Ga5Al3Te3Se5 (space group P3m1), at 0.5 GPa by rev-vdW-DF2 -> calculated bandgap energy 0.47 eV
Ti₂Ru₂CoCuAl₂ (space group P-4m2, no. 115), P-4m2-ordered, unlike-pair fraction 100% by BLYP -> density of electronic states g(E) within roughly 0.4 eV on either side of the Fermi level 0.587 states/eV per atom
Mo2IrCo2Pt3 (space group Pmm2) by hybrid DFT (HSE06) -> density of electronic states g(E) within roughly 0.2 eV on either side of the Fermi level 0.462 states/eV per atom, spin polarisation in the vicinity of the Fermi level 25.10 %, maximum local spin moment 2.370 Bohr magnetons
Mg₂PbSnSe₄ (space group Pmm2, no. 25) by HSEsol -> calculated bandgap energy 1.05 eV
HfSnSe₄ (space group P-3m1, no. 164) by rev-vdW-DF2 (remark: without LO-TO splitting) -> ω_max(Γ) 253 cm^-1
C14H24N2NiO15P4 (space group C2/c), +1% biaxial strain in the (001) plane by r2SCAN+rVV10 -> a 18.80 angstrom, lattice parameter b 17.56 angstrom, c lattice constant 7.140 angstrom, density 1.927 g/cm3, mean NN distance 1.171 angstrom, smallest first-neighbour distance of nitrogen 1.332 angstrom
Mn₂Ga₂Si (space group P-3m1, no. 164), (0001) biaxial strain, ε_∥ = -3%, ε_⊥ = 0 by DFT (r2SCAN) (remark: doubtful) -> E(ε) − E(0) 26.52 meV atom⁻¹, mean in-plane normal stress in the tension-positive convention -10.59 GPa
rhombohedral bismuth by HSE12s -> calculated bandgap energy 0.00 eV; vs measured: smallest direct gap = 0.01 eV (semimetal, gap at L point, approximate)
Cr2Co3 (space group I4/mmm), at 5 GPa by DFT (PBEsol) -> density of electronic states g(E) within roughly 0.2 eV on either side of the Fermi level 1.156 states/eV per atom
C₂₂H₁₂S₂ (space group P2₁, no. 4), external pressure of 4 GPa by SCC-DFTB+LJ (tight binding) -> calculated bandgap energy 1.63 eV
SbTeSe₃ (space group P2₁/m, no. 11), external pressure of 4.5 GPa by r2SCAN+D4 -> density of electronic states g(E) within roughly 0.2 eV on either side of the Fermi level 0.148 states/eV per atom
CsMg₄N₂As (space group P4/mmm, no. 123) by SCAN -> calculated bandgap energy 0.82 eV
LiMgCu₁₂Al₂ (space group Imm2, no. 44), biaxially strained by -1.6% in the (010) plane by DFT (r2SCAN) -> a 5.083 angstrom, lattice parameter b 8.522 angstrom, c lattice constant 8.770 angstrom, density 7.411 g/cm3, mean NN distance 2.506 angstrom, smallest first-neighbour distance of lithium 2.497 angstrom
Y₄H₁₁F (space group Cm, no. 8) by DFT-LDA (remark: doubtful: it includes the strain energy of another functional's geometry) -> E_form -1.08 eV per atom
BaPdS₂ (space group Cmcm, no. 63), biaxially strained by -3% in the (001) plane by DFT (r2SCAN) -> E(ε) − E(0) 17.30 meV atom⁻¹, mean in-plane normal stress in the tension-positive convention -3.687 GPa
Ba3ScAl2O9 (space group P-3m1) by CHGNet 0.3.0 (machine-learned potential) -> Hill-averaged shear modulus G_H 31.94 GPa, aggregate Young's modulus Y (VRH) 87.63 GPa, elastic stiffness coefficient c11 170.7 GPa, elastic stiffness coefficient c12 93.13 GPa, elastic stiffness coefficient c13 76.10 GPa, elastic stiffness coefficient c33 192.4 GPa
AgCu₂S₂O₁₀ (space group C2/m, no. 12), external pressure of 2.5 GPa by DFT (r2SCAN) (remark: doubtful: a label or description may not fit the structure that was computed) -> largest Ag–ligand distance in the first coordination shell 2.196 angstrom
pyrochlore scandium disilicate by DFT-LDA -> atomic volume 8.9 Å^3/atom; vs measured: Sc2Si2O7 (C2/m): volume = 11.47 Å³/atom (diffraction)
CsCl-type cobalt monosilicide, biaxially strained by -1.5% in the (001) plane by MACE-MPA-0 (machine-learned potential) -> atomic volume 10.4 Å^3/atom
Sc4Po3Te (space group Pm-3m) by HISS -> atomic volume 26.8 Å^3/atom
Ti2MnRh2PdGa2 (space group P-4m2) by DFT (r2SCAN) -> density 9.078 g/cm3, mean NN distance 2.589 angstrom, a 4.210 angstrom, c lattice constant 6.215 angstrom, avg. NN distance at the Pd site (14 neighbors) 2.817 angstrom
In₄Al₃P₃As₄ (space group R3m, no. 160), external pressure of 4.5 GPa by hybrid DFT (HSE06) -> calculated bandgap energy 1.70 eV
EuNi₄Sb₂ (space group R-3m, no. 166) by PBEsol+SOC -> density of electronic states g(E) within roughly 0.2 eV on either side of the Fermi level 1.147 states/eV per atom, maximum local spin moment 6.477 Bohr magnetons, highest atom-resolved orbital moment m_L in absolute value 0.383 Bohr magnetons
VRu₃ (space group Imm2, no. 44) by DFT (r2SCAN) -> density of electronic states g(E) within roughly 0.2 eV on either side of the Fermi level 0.760 states/eV per atom, Fermi velocity averaged over the Fermi surface 4.190 10⁵ m/s
SiI₃At (space group Pmn2₁, no. 31), external pressure of 2 GPa by r2SCAN+D3(BJ) -> atomic volume 37.5 Å^3/atom
PdAu (space group Fd-3m) by WC (remark: doubtful: it includes the strain energy of another functional's geometry) -> total-energy difference E − E(ordered R-3m) -1.164 meV atom⁻¹
Ni₃Cu₇ (space group C2/m, no. 12), biaxially strained by +3% in the (010) plane by DFT (r2SCAN) -> calculated bandgap energy 0.00 eV
PdS₂O₅ (space group C2/c, no. 15) by PBEsol+DMFT -> maximum long-time d-shell magnetic moment in the paramagnetic phase 0.013 Bohr magnetons, maximum equal-time d-shell moment 0.794 Bohr magnetons
Bi₂TaPO₈ (space group P2/c, no. 13) by DFT (r2SCAN) -> density 7.303 g/cm3, mean NN distance 1.803 angstrom, a 6.053 angstrom, lattice parameter b 10.24 angstrom, c lattice constant 6.147 angstrom, conventional unit cell angle β 115.3 degrees
Zr₄C₂NO (space group P-1, no. 2) by hybrid DFT (HSE06) (remark: doubtful: it includes the strain energy of another functional's geometry) -> E_form -1.70 eV per atom
BaYSe₂F (space group P4/mmm, no. 123) by CAM-B3LYP -> calculated E_g (direct) 5.474 eV
Ge₂N₂O (space group Cmc2₁, no. 36) by DFT (PBEsol) -> atomic volume 14.0 Å^3/atom; vs measured: volume = 13.68 Å³/atom (diffraction)